LaAg₇Zn₅ (space group Imm2, no. 44) | r²SCAN | shear modulus μ 25 GPa | Young modulus 69 GPa
RbSrAu3 (space group Cmcm) | r²SCAN | ρ 8.70 g cm⁻³ | energy above the convex hull of competing phases 50 meV per atom | cohesive energy of the solid 3.11 eV/atom | total DOS at the Fermi energy 0.25 per eV per atom
Cs₂Te (caesium telluride) (space group Pnma, no. 62) | r²SCAN+rVV10 | ρ 4.48 g cm⁻³ | energy above the convex hull of competing phases -164 meV per atom | cohesive energy of the solid 2.61 eV/atom; vs experiment: density = 4.3 g/cm³ (pycnometric)
(3 1 1) Mg₂Ir₅AlB₂ surface (space group P4/mbm, no. 127) | r²SCAN | γ_surf 2.38 J m⁻²
Ni₄IrPd₃ (space group P4/mmm, no. 123) | r²SCAN | V/N 12.9 Å³ per atom
MgFeGe2 (space group Pbam) | r²SCAN | maximum local magnetic moment 2.45 Bohr magnetons | spontaneous magnetization 0.00 T | absolute DOS spin polarization at EF 0.00 % | energy of the lowest non-ferromagnetic order relative to the ferromagnetic state -52 meV per magnetic atom
(0 0 1) ScW₂Mo surface (space group P4/nmm, no. 129) | r²SCAN | γ_surf 0.94 J m⁻²
KScZrO4 (space group P-421m) | r²SCAN | calculated band gap 3.77 eV
Ac₄O₃(O₂)₃ (space group R3c, no. 161), nonmagnetic calculation | HSE06 | V/N 17.4 Å³ per atom
(022̄1) Ti₇C₆ surface (space group R3̄, no. 148) | r²SCAN | γ_surf 2.54 J m⁻²
hexagonal MnPtGa | r²SCAN | V/N 15.1 Å³ per atom; vs experiment: volume = 15.08 Å³/atom (diffraction)
Pt₆In (space group P6₃/m, no. 176) | r²SCAN | net magnetization 0.00 Bohr magnetons per atom
YBi₁₂Cu₆O₁₄Se₆ (space group P4mm, no. 99) | r²SCAN+rVV10 | ρ 9.11 g cm⁻³ | energy above the convex hull of competing phases 52 meV per atom | cohesive energy of the solid 4.05 eV/atom | total DOS at the Fermi energy 0.15 per eV per atom
Ag₈Cu₈Al₁₅TcS₃₂ (space group P4̄, no. 81) | r²SCAN | calculated band gap with SOC 0.59 eV
SrPbF₄ (space group P4/mmm, no. 123) | GLLB-SC | calculated minimum direct gap minus fundamental gap from GLLB-SC 0.68 eV
NaLiMgSn₂Se₄ (space group R3m, no. 160) | r²SCAN+rVV10 | ρ 4.54 g cm⁻³ | energy above the convex hull of competing phases 45 meV per atom | cohesive energy of the solid 3.43 eV/atom
CoTe₃ (space group P3̄1m, no. 162) | r²SCAN+rVV10 | E_form -0.09 eV/atom
L12 Ag3Au (space group Pm-3m), (111) surface, slab: large | RPBE | RPBE-calculated oxygen adsorption energy ΔE_O* 2.28 eV | RPBE adsorption energy of OH 0.82 eV | DFT-RPBE adsorption energy of atomic oxygen minus that of OH 1.46 eV
CsGaS2-mC16 (space group C2/c) | evGW0 from r²SCAN | Eg^dir (evGW₀) 5.52 eV
stannite-type Cu₂HgSiTe₄ | PBEsol | V/N 27.3 Å³ per atom
(1 0 2) AgBe₂AlS₄ surface (space group I4̄, no. 82) | r²SCAN | γ_surf 0.54 J m⁻²
Tl₂OsO₅ (space group P2₁/c, no. 14) | HSE06 | calculated direct band gap 1.45 eV
Lu11AgTa4O28 (space group C2) | r²SCANh | calculated band gap with SOC 1.52 eV | ρ 9.51 g cm⁻³ | energy above the convex hull of competing phases 47 meV per atom
Fe₃CoAlSi₃ (space group R3, no. 146) | r²SCAN | E_form -0.32 eV/atom
Zn2GeTe4 (space group I-4) | r²SCAN+rVV10 | ρ 5.72 g cm⁻³ | energy above the convex hull of competing phases 15 meV per atom | cohesive energy of the solid 2.80 eV/atom
Ag₁₆BiGa₇B₈O₃₂ (space group I4̄, no. 82) | r²SCANh | net magnetization 0.00 Bohr magnetons per atom
Ba₅NiBi₂ (space group Pbam, no. 55) | r²SCAN+rVV10 | ρ 6.00 g cm⁻³ | cohesive energy of the solid 3.36 eV/atom | total DOS at the Fermi energy 0.426 per eV per atom
Sr₄Ti₄CN₇ (space group P4̄2m, no. 111) | r²SCAN (remark: the magnetic order is undecided) | net magnetization 0.00 Bohr magnetons per atom
ZnBe₄S₅ (space group P2₁, no. 4) | r²SCAN (remark: no self-trapped carrier was found) | hole self-trapping energy 0.00 eV
PtGaGe (space group F4̄3m, no. 216), Hᵢ defect | r²SCAN | single-atom hydrogen binding energy in the host -0.95 eV | effective volume of one added hydrogen atom 6.6 Å3 | M_tot(host cell + one H atom) − M_tot(host cell) 0.00 Bohr magnetons
α-BiB3O6 (space group C2) | r²SCAN | ρ 4.93 g cm⁻³ | energy above the convex hull of competing phases 12 meV per atom | cohesive energy of the solid 6.09 eV/atom; vs experiment: density = 4.9 g/cm³
MgZn₂Te₃ (space group I4̄m2, no. 119) | r²SCAN+rVV10 | net magnetization 0.00 Bohr magnetons per atom